First-principles data

[DFT-r2SCAN] potassium silyl in P2_1/m: ρ_calc = 1.45 g/cm³, ΔE vs. competing phases = 42 meV atom⁻¹, cohesive energy = 2.69 eV atom⁻¹
[DFT-PBEsol] D019 Fe3Sn in P63/mmc: phonon-limited resistivity along the most conductive direction at room temperature = 13.18 μΩ-cm, mean spin polarisation of the phonon-limited current = 55 %, magnitude of the mean phonon-limited current spin polarization = 55 %, largest phonon-limited transport spin polarisation along any direction = 56 %
[r2SCAN+rVV10] AlAs4GeIn3Si in Cm: net spin moment = 0.0 μB per atom
[DD-RSH-CAM with spin-orbit coupling] alpha-PbO2-type tin(IV) oxide: calculated Eg = 4.3 eV; vs experiment: SnO2 (Pbcn): band gap 3.74 eV (film, optical transmission)
[DFT-r2SCAN] In3O2 in P-3m1: net spin moment = 0.0 μB per atom
[DFT-r2SCAN] trigermanium tetranitride in P-43m: ρ_calc = 5.57 g/cm³, cohesive energy = 4.38 eV atom⁻¹; vs experiment: Ge3N4 (phase not stated): density 5.25 g/cm³ (300 K)
[r2SCAN+rVV10] (110) half-Heusler LiMgSb surface: E_surf = 0.7 J/m²
[DFT-r2SCAN] digallium monoxide in P-3m1: V/N = 16 Å³/atom
[DFT-r2SCAN] MgAl3GeN5 in Pmn21: formation energy from the elements = -1.3 eV atom⁻¹
[an optimally tuned hybrid (PBE-based)] Al2N3Sc in Cmc2_1: calculated difference between the minimum direct gap and the fundamental gap with the optimally tuned hybrid functional = 0.00 eV, tuned percentage of short-range HF exchange = 25.6 %, Wannier spread Ω of the orbital used for tuning = 1.51 Å²
[r2SCAN, from the Fermi surface] CPb2S2Ta2 in R-3m: average plasma frequency ωp = 4.81 eV
[DFT-HSE06] O16Te7Zn2 in C2: V/N = 17 Å³/atom
[DFT-r2SCAN] CuHgInTe4Zn in I-4: shear modulus = 20 GPa, Young modulus = 53 GPa
[HSE06+D3] Be3Br2I4 in Pna2_1: calculated Eg = 5.2 eV
[DFT-PBEsol] Ga6MoNb in P4/mmm (remark: the magnetic order is undecided): largest local moment = 0.35 μB, magnetization = 0.04 T, absolute spin polarisation at the Fermi level = 43 %, energy of the lowest non-ferromagnetic order relative to the ferromagnetic state = 0.0 meV per magnetic atom
[DFT-r2SCAN] (110) Be2Fe2GaNi surface in P4/mmm: E_surf = 2.1 J/m²